MgY2O4 (Imma), Zr_Y center (6-fold site), 1/8 substitution; SOGGA11; theoretical widest gap near the Fermi level: 4.064 eV; theoretical gap between filled and empty levels: 0.000 eV
EuMoO4 (C2/c), S substituting for O, 1 in 16; HLE17 (remark: doubtful); theoretical widest gap near the Fermi level: 0.356 eV; theoretical gap between filled and empty levels: 0.356 eV
In5Al2NP6 (Cm), Cd_In center (site 1 of 5), dopant: Cd, 20%; HLE16; theoretical widest gap near the Fermi level: 1.483 eV; theoretical gap between filled and empty levels: 0.000 eV
CsTlCl2 (R3m); HSE06; theoretical widest gap near the Fermi level: 4.451 eV; theoretical gap between filled and empty levels: 4.451 eV
CaWO4 (C2/c), Ba_Ca center, 1/4 substitution; HISS; theoretical widest gap near the Fermi level: 6.830 eV; theoretical gap between filled and empty levels: 6.830 eV
hexagonal YGaO3 (P63cm), Au_Ga center, 1/6 substitution; HSE06; theoretical widest gap near the Fermi level: 3.302 eV; theoretical gap between filled and empty levels: 3.302 eV
MgCd3Hg4Te8 (Pm), Pb_Hg center (site 1 of 4), 1/8 substitution; HSE06; theoretical widest gap near the Fermi level: 0.504 eV; theoretical gap between filled and empty levels: 0.504 eV
Ga3AlAsSb3 (Pmm2), Si_Ga center (next to 4 Sb), 1/12 substitution; PBEsol; theoretical widest gap near the Fermi level: 0.214 eV; theoretical gap between filled and empty levels: 0.000 eV
diamond-cubic Ge; TASK; theoretical widest gap near the Fermi level: 0.730 eV; theoretical gap between filled and empty levels: 0.730 eV
PbSeO4 (P21/c), neutral O vacancy (site 3 of 4), 24-atom cell; HSEsol; theoretical widest gap near the Fermi level: 4.330 eV; theoretical gap between filled and empty levels: 4.330 eV; vs expt.: undoped PbSeO4 (P21/c): band gap = 4.3 eV (powder, diffuse reflectance)
RbTbS2 (R-3m), Cs substituting for Rb, 1 in 7; r2SCAN (remark: doubtful); theoretical widest gap near the Fermi level: 1.294 eV
gamma-Y2Si2O7 (P21/c), Sc substituting for Y, 1 in 8; DD-r²SCANH; theoretical widest gap near the Fermi level: 8.508 eV; theoretical gap between filled and empty levels: 8.508 eV
MgCdZnO3 (P2/m); r2SCAN; theoretical widest gap near the Fermi level: 1.158 eV; theoretical gap between filled and empty levels: 1.158 eV
weberite Na2NiGaF7, Cd_Na center (site 1 of 2), 1/8 substitution; HSE06 (remark: not the ground state; doubtful: the moment doesn't fit the electron count, so bands are partly filled on this k-mesh); theoretical widest gap near the Fermi level: 4.020 eV; theoretical gap between filled and empty levels: 0.000 eV; net spin moment of the cell: 8 μB; largest spin moment on one atom: 1.795 μB
Cd8SSe2Te5 (Pmm2), neutral Se-on-Te antisite (site 1 of 3), 32-atom cell; revTPSS; theoretical widest gap near the Fermi level: 0.545 eV; theoretical gap between filled and empty levels: 0.545 eV
Ga2Al2PAs3 (Fmm2); rev-vdW-DF2; theoretical widest gap near the Fermi level: 1.163 eV; theoretical gap between filled and empty levels: 1.163 eV